Compound & Symmetry & Theory & Magnetic moment [μB per atom] & expt. \\
\hline
orthorhombic KCu2NbSe4 & Ama2 & r²SCANh & 0.0 & - \\
kagome Fe3Sn2 & - & r²SCAN & 1.5 & net moment 1.18 μB/atom (roughly, at 5 K) \\
monoclinic CuCdGaS3 & Cm & r²SCAN+rVV10 & 0.0 & - \\
tetragonal ordered Rb0.5K0.5OH & I4/m & r²SCAN+rVV10 & 0.0 & - \\